Calculated properties

| formula | symmetry | system | method | remark | result | expt. |
|---|---|---|---|---|---|---|
| MgWO4 (magnesium tungsten oxide) | No. 88 | - | MACE-MPA-0 (machine-learned potential) | - | atomic volume 12 Å³ per atom | MgWO4 (P2/c): volume 11.00 Å³/atom (diffraction) |
| Cs-Na-Li-Bi compound CsNa2Li3Bi2 | No. 156 | - | PET-MAD-S 1.6+D3(BJ) (machine-learned potential) | - | heat of formation -0.5 eV per atom | - |
| Ca2RhN2 | I4/mmm | - | SevenNet-0 (machine-learned potential) | - | Voigt–Reuss–Hill shear modulus 29.39 GPa; E_VRH 75.66 GPa; elastic stiffness constant C11 89.09 GPa; elastic stiffness constant C12 29.74 GPa; elastic stiffness constant C13 41.20 GPa; elastic stiffness constant C33 152.4 GPa | - |
| Ge2Sb4STe7 | No. 6 | - | r2SCAN+rVV10 | - | harmonic mean of the directional hole effective masses 0.430 m₀ | - |
| CaRuBN | P4/nmm | Ir substituting for Ru, 25% Ir | HSE12+SOC | - | density of states N(E) averaged over approximately EF ± 0.4 eV 0.276 states/eV per atom | - |
| Ge2Sb2SeTe4 | Cm | - | PET-OMat-S (machine-learned potential) | - | heat of formation -0.1 eV per atom | - |
| ZnSiP2 | No. 5 | - | r2SCAN meta-GGA | - | bulk modulus K 95 GPa | ZnSiP2 (I-42d): bulk modulus 97.5 GPa (powder) |
| Cu3Au-type Mn3Ge | - | Cd dopant on a Mn site (Cd_Mn), 1 of 24 replaced | HSE06 hybrid DFT | doubtful: it includes the strain energy of another functional's geometry | substitution energy -0.4 eV | - |
| Sr-Ru-Ir-Ga compound SrRuIr2Ga4 | No. 166 | Ca dopant on a Sr site (Ca_Sr), 1 of 4 replaced | DFT (PBEsol) | - | substitution energy 0.0 eV | - |
| Li3YAs2 (lithium yttrium arsenide) | No. 12 | Sb dopant on an As site (Sb_As), 1 of 8 replaced | DD-RSH-CAM+SOC | - | calculated largest eigenvalue gap in the neighborhood of the Fermi level 0.463 eV; calculated highest occupied to lowest unoccupied eigenvalue gap 0.463 eV | - |
| La-Pd-Au-In compound LaPdAuIn | No. 160 | Cd dopant on an Au site (Cd_Au), 1 of 8 replaced | r2SCAN meta-GGA | - | substitution energy 0.7 eV | - |
| Sr3V2O8 | R-3m | In substituting for Sr (10-fold site), 1 in 6 | HSE06 hybrid DFT | doubtful: it includes the strain energy of another functional's geometry | substitution energy 6.0 eV | - |
| Zr6AlC4 (zirconium aluminum carbide) | No. 11 | Pb dopant on an Al site (Pb_Al), 1 of 4 replaced | HSE06 hybrid DFT | - | density of states N(E) averaged over approximately EF ± 0.4 eV 0.269 states/eV per atom | - |
| CaMnF6 (calcium manganese fluoride) | No. 225 | (001) facet, film thickness 4.0 Å | PBEsol+U | - | largest local spin magnetic moment μ_spin 2.840 Bohr magnetons | - |
| ZnTe (zinc telluride) | No. 59 | In dopant on a Zn site (In_Zn) (site 1 of 2), 1 of 12 replaced | r2SCAN meta-GGA | doubtful: it includes the strain energy of another functional's geometry | substitution energy 1.1 eV | - |
| Zr3Ti3GeSi2 | P-62m | - | PBEsol+DMFT | - | largest persistent d-electron local moment in the paramagnet 0.109 Bohr magnetons; largest instantaneous d-shell moment m_inst 1.632 Bohr magnetons; quasiparticle mass enhancement 1/Z 1.111 | - |